Calculated properties

FeCoPt2 in I4/mmm by EAM (force field) → bulk modulus K 224 GPa
monoclinic Ga2Te2S3 in C2/m, no. 12 by r2SCAN+D3(BJ) → bulk modulus K 23 GPa
tetragonal Ir-Zn-Al compound Ir2ZnAl in P4/mmm, no. 123 by SevenNet-0 (machine-learned potential) → elastic constant C44 54.16 GPa, Poisson's ratio from the Hill-averaged bulk and shear moduli 0.431, longitudinal wave velocity of the polycrystalline aggregate 4.508 km/s, isotropic aggregate VS 1.566 km/s, Debye characteristic temperature from elastic data 219.2 K
TiPSe, (001) film, about 12 Å thick (on the ordered crystal's own axes), with Te for the outermost Se by r²SCAN → near-Fermi-level density of states (DOS, window half-width ≈ 0.2 eV) 0.303 states/eV per atom
orthorhombic Sr-Pt-Au-Al compound SrPtAuAl5 in Imm2, no. 44 by r²SCAN → E_f -0.70 eV per atom
monoclinic AsNbO4 in Pc, no. 7, neutral vacant O site (Va_{O}) (site 2 of 4), relative to the pure elements, supercell of 24 atoms by GGA-PBEsol → formation energy E_f 4.47 eV
orthorhombic ordered In0.5Al0.5N in Pmn21, no. 31, neutral vacant N site (Va_{N}) (site 3 of 4), supercell of 32 atoms by GGA-PBEsol (remark: doubtful) → net spin magnetisation per cell 0.499 Bohr magnetons, largest single-site spin moment (m_max) 0.017 Bohr magnetons
(11-20) hexagonal Be-Hf compound Be2Hf surface in P6/mmm, no. 191, 9.4 Å thick layer by LDA → near-Fermi-level density of states (DOS, window half-width ≈ 0.2 eV) 0.978 states/eV per atom
ZrNb3Fe8 in R3m, Hf substituting for Zr, 1 in 4 by r²SCAN → near-Fermi-level density of states (DOS, window half-width ≈ 0.4 eV) 0.842 states/eV per atom, spin polarisation in the vicinity of the Fermi level 24.48 %, net spin magnetisation per cell 66.94 Bohr magnetons, largest single-site spin moment (m_max) 2.560 Bohr magnetons
(001) orthorhombic Y-Ni-Al compound YNiAl3 surface in Pnma, no. 62, 5.3 Å thick layer by HSEsol → workfunction 3.21 eV
monoclinic sodium titanium oxide (Na2TiO3) in C2/c, no. 15 by HSE06 → unit-cell parameter a 9.929 Å, lattice parameter b 6.470 Å, unit-cell edge length c 5.525 Å, crystal density 2.941 g/cm^3, average nearest-neighbor distance 1.989 Å, angle between the a and c axes of the conventional cell 115.5 ° [measured: a = 13.021, b = 13.922, c = 9.526 Å (beta, monoclinic, powder XRD, on the paper's own axes); Na2TiO3 (phase not stated): density = 3.19 g/cm³]
TiZnBi in I4/mmm by GGA-PBEsol (remark: without LO-TO splitting) → ω_max(Γ) 261 cm⁻¹
YInSe3 in P3m1, sheet, 2 layers by r2SCAN+D3(BJ) (remark: doubtful) → workfunction 7.08 eV
tetragonal hafnium cobalt germanide (HfCoGe) in P4/nmm, no. 129, neutral vacant Ge site (Va_{Ge}), supercell of 24 atoms by r2SCAN-L → near-Fermi-level density of states (DOS, window half-width ≈ 0.4 eV) 0.670 states/eV per atom
hexagonal titanium tantalum germanide (Ti3Ta2Ge3) in P63/mcm, no. 193, neutral vacant Ta site (Va_{Ta}), relative to the pure elements, supercell of 32 atoms by GGA-PBEsol → formation energy E_f 1.51 eV
hexagonal ordered WSe0.5Te1.5 in P-6m2, no. 187, neutral vacant Se site (Va_{Se}), relative to the pure elements, supercell of 48 atoms by HSE06 (remark: doubtful: it includes the strain energy of another functional's geometry) → formation energy E_f 4.01 eV
Nb2VWC3 in R3m, (11-20) surface, 4.6 Å film by optB88-vdW → workfunction 4.15 eV
(100) tetragonal Y-Ti-Nb-Ir compound YTiNbIr2 surface in I-4m2, no. 119, 6.5 Å thick layer by r²SCAN → computed electronic band gap 0.00 eV
tetragonal silver rhodium selenide (AgRh5Se8) in I-4m2, no. 119 by HISS → near-Fermi-level density of states (DOS, window half-width ≈ 0.4 eV) 0.344 states/eV per atom
monoclinic ordered Al0.25Ga0.75SI in Cm, no. 8 by r2SCAN+D3(BJ) → E_f -0.93 eV per atom
delafossite CoPdO2, Co-site Ru (Ru_{Co}), substituted fraction x = 1/7 by LDA → near-Fermi-level density of states (DOS, window half-width ≈ 0.4 eV) 0.610 states/eV per atom, spin polarisation in the vicinity of the Fermi level -4.12 %, net spin magnetisation per cell 0.381 Bohr magnetons, largest single-site spin moment (m_max) 0.303 Bohr magnetons
TiBi4 in C2/c by HSE06 → near-Fermi-level density of states (DOS, window half-width ≈ 0.4 eV) 0.531 states/eV per atom
monoclinic thallium lead zirconium sulfide (Tl2PbZrS4) in C2/c, no. 15 by r²SCAN → unit-cell parameter a 15.56 Å, lattice parameter b 8.272 Å, unit-cell edge length c 6.829 Å [measured: a = 15.455, b = 8.214, c = 6.751 Å (on the paper's own axes)]
monoclinic Ga8Al4As2BiSb9 in Cm, no. 8, dopants far apart by r²SCAN → shortest Bi···Bi pair distance d_min 7.559 Å
(100) orthorhombic Mg-In compound Mg5In surface in Amm2, no. 38, 8.1 Å thick layer by r²SCAN → surface energy 0.73 J/m2
tetragonal Ti-V-Mo compound Ti2VMo5 in I4/mmm, no. 139, vanadium-site Ta (Ta_{V}), substituted fraction x = 1/4 by r²SCAN → substitution energy -0.20 eV
orthorhombic scandium titanium nitride (ScTiN) in Pnma, no. 62, neutral vacant Ti site (Va_{Ti}), supercell of 24 atoms by r2SCAN+rVV10 → near-Fermi-level density of states (DOS, window half-width ≈ 0.4 eV) 0.757 states/eV per atom
tetragonal silver copper manganese selenide (AgCu2MnSe4) in I-42m, no. 121 by SevenNet-0 (machine-learned potential) → E_f -0.21 eV per atom
Sr2Zn2P3 in P-1, Sn substituting for P (4-fold site), 1 in 12 by GGA-PBEsol → substitution energy 1.84 eV
monoclinic Y4SiPTeSe in P2/m, no. 10 by GGA-PBEsol → E_f -1.51 eV per atom
Sc3Pt2Ga3, (10-10) film, about 12 Å thick (on the ordered crystal's own axes), with Ir for the outermost Pt by GGA-PBEsol → workfunction 3.53 eV
tetragonal Cu4PbCa3As4F4 in I4mm, no. 107 by GGA-PBEsol → near-Fermi-level density of states (DOS, window half-width ≈ 0.4 eV) 0.382 states/eV per atom, ω_max(Γ) of the simulation cell 379.6 cm⁻¹